Calculations on HfPtS2Te2 [Pm] with PBE+D3(BJ) yield an a-axis lattice constant of 6.021 Å, a b lattice parameter of 3.764 Å, a lattice parameter c of 6.120 Å, a ρ_calc of 8.306 g/cc, an average nearest-neighbor distance ⟨dNN⟩ of 2.529 Å and a lattice parameter β (conventional cell) of 92.79 degrees.
With GGA-PBEsol, we obtain for Ge_Al (4-fold site) in AlGaNAs [P3m1] (12.5% Ge-doped) a N(E) within ~0.4 eV of EF of 0.132 states/eV per atom.
Calculations on Ti3Co3Si2Ge [P-6] with GGA-PBE yield a ρ_calc of 6.255 g/cc, an average nearest-neighbor distance ⟨dNN⟩ of 2.423 Å, an a-axis lattice constant of 6.096 Å, a lattice parameter c of 3.705 Å, a mean Ge–neighbor distance (9 nearest neighbors) of 2.544 Å and a mean Si–neighbor distance (9 nearest neighbors) of 2.468 Å.
With PW91, we obtain for neutral V_N (site 1 of 4) in SiGe3N4O2 [P1] (30 atoms per supercell) a maximum local spin moment of 0.347 μB.
With r²SCAN, we obtain for CuGaS2 (copper gallium disulfide) [Cm] (ε_biaxial = -1%, strain plane (10-10)) a N(E) within ~0.4 eV of EF of 0.109 states/eV per atom.
With GGA-PBE, we obtain for the (100) surface of YNbO4 [P21] (10.2 Å film) a theoretical smallest direct gap of 2.762 eV. In experiments on bulk YNbO4 (C2/c), the optical gap is 4.3 eV (luminescence excitation spectrum).
Calculations on cadmium manganese telluride (CdMnTe2) [R3m] with vdW-DF2 (remark: not the ground state) yield a maximum local spin moment of 4.660 μB.
With PBE+D3, we obtain for a (010)-oriented surface of barium calcium fluoride (BaCa2F6) [Immm] (5.8 Å slab) an ionization energy of 6.99 eV.
With SevenNet-l3i5+D3(BJ) (machine-learned potential), we obtain for SbOBr (antimony oxybromide) [P4/nmm] a cell volume per atom of 20.0 Å³ per atom.
Calculations on ZnSiN2 (zinc silicon nitride) [P3m1] with PBE0@PBE yield a theoretical smallest direct gap of 2.769 eV.
With HSE06@PBE, we obtain for an ordered Ga0.8Al0.2As(100) slab [I-4] (18.0 Å slab) a theoretical smallest direct gap of 1.542 eV. Experimentally, Ga0.8Al0.2As (alloy, F-43m) has a band gap of 1.7 eV (film, host layers of quantum well solar cell).
With GGA-PBEsol, we obtain for GaAlSbAs [R3m] an enthalpy of formation of -0.23 eV/atom.
Calculations on a two-dimensional (2D) nanosheet of C (carbon) [R-3m] (2-layer stack) with r²SCAN+rVV10 (remark: doubtful) yield a vacuum work function of 4.31 eV. When C (P63/mmc) is measured, the work function is 4.8 eV (film, 7 layers, Kelvin probe force microscopy in ultra-high vacuum).
Calculations on magnesium lead oxide (Mg3PbO4) [I4mm] with PBE+D3(BJ) yield a highest Gamma-point phonon wavenumber of the calculated cell of 601.0 cm⁻¹.
Calculations on a (10-10)-oriented surface of MgS (magnesium sulphide) [P63mc] (7.0 Å slab) with GGA-PBE yield an average nearest-neighbor distance ⟨dNN⟩ of 2.398 Å, a distance between the top and bottom atomic planes of the slab of 9.096 Å and a smallest interatomic separation of 2.370 Å.
With GGA-PBE, we obtain for a (110) film of GaCo (about 12 Å thick, with Hf for the outermost Ga) a vacuum work function of 4.14 eV.